Computed values

SnGeSeS (space group Pc) by MACE-MPA-0 (machine-learned potential) (remark: doubtful: it includes the strain energy of another functional's geometry) → energy of mixing ΔE_mix (reference states: SnGeS2 and SnGeSe2, both in space group P21/c) 7.406 meV per atom
IrCo2Ag (space group R-3m) by r2SCAN meta-GGA → lowest Γ-point phonon frequency excluding acoustic modes (imaginary reported as negative) 36.84 cm⁻¹
Ca-Mg-Cu compound CaMg2Cu2 (space group I4/mmm), Zn(Cu), 1 in 10 by r2SCAN meta-GGA → unit cell dimension a 4.219 Å, unit-cell edge length c 11.60 Å, average distance from the dopant site to its nearest neighbor 2.368 Å, atomic volume change ΔΩ/Ω0 0.975 %
InClBr2 (space group C2), sheet, 3 layers by r²SCAN+D3(BJ) → cleavage energy Ecl 0.18 J/m²
rock-salt CrN (space group Fm-3m), (001) surface, 4.1 Å film by LDA (VWN) (remark: not the ground state; doubtful) → near-Fermi-level density of states (DOS, window half-width ≈ 0.2 eV) 0.902 states/eV per atom, largest atomic spin magnetic moment 0.000 μB
Sr-Ca-Al compound SrCa2Al (space group P4/mmm) by DFT-LDA → lowest Γ-point phonon frequency excluding acoustic modes (imaginary reported as negative) 71.26 cm⁻¹
Ti-Nb-Ru-Al compound Ti2NbRu6Al3 (space group P-3m1), (10-10) face, 3.7 Å film by r2SCAN meta-GGA → near-Fermi-level density of states (DOS, window half-width ≈ 0.2 eV) 0.836 states/eV per atom
Ba2MgZn3Si4 (space group P-4m2), K substituting for Ba, 1 in 8 by DFT (PBEsol) → substitutional energy 1.87 eV
NaAuI3 (sodium gold iodide) (space group C2/m) by rVV10 (remark: doubtful) → hole effective mass mh* harmonically averaged over directions 0.405 m_e
Ru-Pd-Ga compound RuPdGa2 (space group P4/mmm) by WC → near-Fermi-level density of states (DOS, window half-width ≈ 0.2 eV) 0.257 states/eV per atom, ⟨vF⟩ 7.230 10⁵ m/s
Sc4AsTe4 (space group C2/m) by PET-OMat-S (machine-learned potential) → mean atomic volume 26.6 Å³ per atom
Ga3NAs2 (space group C2221), In substituting for Ga (next to 2 N), 1 in 12 by PBEsol+D3(BJ) (remark: doubtful: it includes the strain energy of another functional's geometry) → substitutional energy 0.50 eV
Co-Cu-Al compound CoCu2Al (space group R3m) by PET-OMat-S (machine-learned potential) → bulk modulus K 135 GPa
TiMg2SiN4 (space group Pmn21), As(N) (site 1 of 3), 1 in 16 by HSE06 hybrid DFT → substitutional energy 4.10 eV
SrMgAlSi3 (space group P3m1) by r2SCAN meta-GGA → mean atomic volume 20.1 Å³ per atom
YAlN2 (yttrium aluminum nitride) (space group Pna21), (100) face, 11.9 Å film by DFT-LDA → computed minimum direct band gap 1.453 eV
MnPt3Sb8 (space group R-3), neutral H interstitial, 24-atom cell by DFT (PBEsol) (remark: not the ground state; doubtful: the result may have an error that comes from the set-up or the analysis) → largest atomic spin magnetic moment 2.768 μB
Nb (space group P63/mmc) by MACE-MPA-0 (machine-learned potential) → mean atomic volume 18.9 Å³ per atom [expt.: Nb (Im-3m): volume = 18.07 Å³/atom (diffraction)]
Sc-Zn-Al compound Sc3Zn4Al2 (space group C2/m), (001) face, 14.5 Å film by HSE03 (remark: doubtful: it includes the strain energy of another functional's geometry) → surface energy per unit area 1.23 J/m²
Cu3O2F2 (space group P21/c), (010) surface, 9.0 Å film by DFT (PBEsol) (remark: doubtful: the cell isn't fully relaxed) → near-Fermi-level density of states (DOS, window half-width ≈ 0.2 eV) 0.347 states/eV per atom, spin polarization near EF -57.36 %, largest atomic spin magnetic moment 0.492 μB
Pt-Co-Ru-Al compound PtCo2RuAl4 (space group I4/mmm) by DFT (PBEsol) → near-Fermi-level density of states (DOS, window half-width ≈ 0.4 eV) 0.354 states/eV per atom, spin polarization near EF 1.68 %, largest atomic spin magnetic moment 0.125 μB
NaAuC2 (sodium gold carbide) (space group P4/mmm), (110) face, 10.5 Å film by r2SCAN meta-GGA → computed minimum direct band gap 1.691 eV
tetragonal SiS2 (space group I-42d), Mg(Si), 1 in 8 by DFT-LDA (remark: doubtful: the moment doesn't fit the electron count, so bands are partly filled on this k-mesh) → computed largest gap near EF 2.876 eV, computed gap between the highest occupied and lowest unoccupied levels 0.000 eV
Sr2AlNbO6 (strontium aluminum niobium oxide) (space group Fm-3m), Ta(Nb), 1 in 4 by HSE06 hybrid DFT (remark: doubtful: it includes the strain energy of another functional's geometry) → substitutional energy -0.73 eV